First-principles data

We ran MACE-MPA-0 (machine-learned potential) on ZrSiC2 [P63mc] and found that its V/N is 13.5 Å^3/atom.

When NiAs-type chromium monoantimonide [P63/mmc] is calculated with DFT (PBEsol), the V/N is 19.3 Å^3/atom. Experimentally, it has a volume of 19.88 Å³/atom (diffraction).

When Ti2Sc2O7 [C2/m] (-0.75% biaxial strain in the (010) plane) is calculated with DFT (PBEsol), the V/N is 12.9 Å^3/atom.

When ZnMgO2 [P3m1] is calculated with SevenNet-l3i5+D3(BJ) (machine-learned potential), the V/N is 12.0 Å^3/atom.

We ran DFT (PBEsol) on Zr2SrBaO6 [Amm2] (+3% biaxial strain in the (100) plane) and found that its V/N is 15.0 Å^3/atom.

We ran SCAN on rock-salt ZrC [Fm-3m] (at 20 GPa) and found that its V/N is 12.1 Å^3/atom. Experimentally, ZrC (Fm-3m) at ambient pressure has a volume of 12.98 Å³/atom (298 K, diffraction).

We ran DFT (PBEsol) on Cu4Cd3O7 [Imm2] and found that its V/N is 11.4 Å^3/atom.

We ran DFT (PBE) on BaAl2PbO6 [R32] (at 12 GPa) and found that its V/N is 10.9 Å^3/atom.

We ran PET-OMat-S (machine-learned potential) on NiCoSi2 [P4/mmm] (-1.2% biaxial strain in the (100) plane) and found that its V/N is 10.9 Å^3/atom.

When MoSSe [Cm] (-1.2% biaxial strain in the (100) plane) is calculated with PBE+D3(BJ), the V/N is 18.2 Å^3/atom.

We ran DFT-LDA on Mg3S2Te [P3m1] and found that its V/N is 25.1 Å^3/atom.

When TaYLi4O6 [C2] is calculated with SevenNet-l3i5 (machine-learned potential), the V/N is 10.6 Å^3/atom.

We ran MACE-MPA-0 (machine-learned potential) on Cu4YLi [F-43m] (-0.75% uniaxial strain along [110]) and found that its V/N is 15.6 Å^3/atom.

When Ga2Pt2TiSr [Imm2] (at 2 GPa) is calculated with DFT (PBE), the V/N is 19.6 Å^3/atom.

We ran DFT (PBE) on Mg5Cd5S2Se8 [Cm] and found that its V/N is 27.5 Å^3/atom.

When cubic perovskite BaRuO3 [Pm-3m] is calculated with DFT (PBE), the V/N is 13.2 Å^3/atom. When BaRuO3 (R-3m) is measured, the volume is 13.78 Å³/atom (diffraction).